Calculated properties

r²SCAN+rVV10 predicts that Na₂AuSb in Cmcm has a volume of 24.9 Å³/atom. Experimentally, Na2AuSb (Cmcm) has a volume of 25.62 Å³/atom (diffraction). G0W0 with the Wannier-Mott model (from r²SCAN) gives stibnite-type BiSbSe₃ (remark: with the binding by the Wannier-Mott model) an energy of the lowest direct exciton by G0W0 and the Bethe-Salpeter equation of 1.48 eV. DD-r²SCANH with spin-orbit coupling predicts that magnesium ditantalate (MgTa₂O₆) in Pbcn has an excess of the least direct gap over the band gap by DD-r2SCANH of 0.07 eV. r²SCAN predicts that LiSr₂Nb₃O₁₀ in I-4m2 has a volume of 13.4 Å³/atom. r²SCAN+U predicts that a neutral vacancy on the oxygen sublattice in Li₅Ni₂Fe₅O₁₂ in Cm (O-rich) has a formation energy of 4.16 eV. the study of adsorption in BEEF-vdW (on RPBE's structures) gives the CuAu₆Zn₂(301) surface in P4₂/mnm a spread of the adsorption energy of OH over BEEF-vdW's ensemble of 0.46 eV, a spread of the adsorption energy of OOH over BEEF-vdW's ensemble of 0.56 eV and a spread of the adsorption energy of OH less that of OOH over BEEF-vdW's ensemble of 0.16 eV. r²SCAN+rVV10 predicts that Cd₂SeS in P-4m2 has a shear modulus of 15 GPa and a Young's modulus of 42 GPa. r²SCAN predicts that chromium germanium carbide MAX phase has a largest atomic moment of 1.94 μB, a magnetisation of 0.00 T, a size of the spin polarisation at Fermi level of 0.00 % and a lead of parallel spins over the best other order of -52 meV per magnetic atom.